Calculated properties

## Zn2SiF8 (C2/m), (100) surface, 8.7 Å film
vdW-DF-cx results
remark: doubtful: it includes the strain energy of another functional's geometry
surface energy σ: 0.62 J/m2

## CuNiRu (P3m1)
r2SCAN results
electronic density of states near the Fermi level (within about 0.4 eV): 1.135 states/eV per atom

## copper(II) metasilicate (Pmma)
HSE06 results
remark: not the ground state; doubtful
theoretical width of the largest electronic gap close to E_F: 3.801 eV
measured: CuSiO3 (dehydrated dioptase, R-3): band gap 3.52 eV (powder, 300 K, UV-VIS reflectance)

## Mo4Al3 (I4/mmm), Ga substituting for Al (next to 8 Al and 6 Mo), 1 in 15
vdW-DF3-opt1 results
remark: doubtful: it includes the strain energy of another functional's geometry
substitution energy E_sub: 0.25 eV

## thortveitite-type indium digermanate, tantalum-on-indium substitution, 25% Ta doping
HSE12 results
theoretical width of the largest electronic gap close to E_F: 3.296 eV
theoretical ε(lowest unoccupied) − ε(highest occupied): 1.212 eV
measured: undoped In2Ge2O7 (C2/m): band gap 4.43 eV

## Bi2AcLi2K(11-20) slab (P-3m1), film 9.8 angstroms in thickness
PBEsol results
electron affinity χ: 2.80 eV

## iron diindium tetraselenide(1 0 1) slab (I-42m), film 5.1 angstroms in thickness
r2SCAN results
remark: doubtful
theoretical bandgap: 0.64 eV

## PdYGe2(0 0 1) slab (Cmcm), film 6.4 angstroms in thickness
r2SCAN results
surface energy σ: 1.05 J/m2

## CoB (Cmcm)
PBEsol results
electronic density of states near the Fermi level (within about 0.4 eV): 0.454 states/eV per atom
isotropic shear modulus μ (Hill approximation): 157.5 GPa
Young's modulus (Voigt–Reuss–Hill average): 406.3 GPa
Hill-averaged Poisson ratio: 0.290
isotropic aggregate V_P: 8.346 km s⁻¹
polycrystalline transverse sound velocity: 4.542 km s⁻¹

## AlCo3(1 1 0) slab (Fm-3m), film 4.0 angstroms in thickness
PBEsol+DMFT results
largest long-lived d-shell local moment in the paramagnetic state: 1.257 μB
largest instantaneous d-shell magnetic moment: 1.733 μB
quasiparticle mass enhancement factor m*/m_b: 3.281

## iridium diphosphide(0 1 0) slab (P2_1/c), film 8.7 angstroms in thickness
rev-vdW-DF2 results
remark: doubtful: it includes the strain energy of another functional's geometry
surface energy σ: 2.07 J/m2

## Pd3MgCa2As4 (P-4m2), platinum-on-palladium substitution (4-fold site), substitution level 1/12
PBEsol results
electronic density of states near the Fermi level (within about 0.4 eV): 0.362 states/eV per atom

## Sn6Ru4Ce (I-42m)
HISS results
theoretical lowest direct band-gap energy E_dir: 0.414 eV

## CdGePAs (I2_12_12_1)
r2SCAN results
crystal density: 5.073 g/cc
average nearest-neighbor distance: 2.428 Å
cell length a: 5.824 Å
length of lattice vector b: 5.905 Å
unit-cell parameter c: 11.08 Å
average distance from Ge to its 4 nearest neighbors: 2.391 Å

## TiWNb2C4(11-20) slab (R3m), film 7.7 angstroms in thickness
r²SCAN+D3(BJ) results
theoretical bandgap: 0.00 eV

## Au3Mn, (0001) film, thickness of about 9 Å, with substitution of the outermost Au by Cu
HSE06 results
remark: doubtful
electronic density of states near the Fermi level (within about 0.2 eV): 0.302 states/eV per atom
spin polarization near the Fermi level: 1.39 %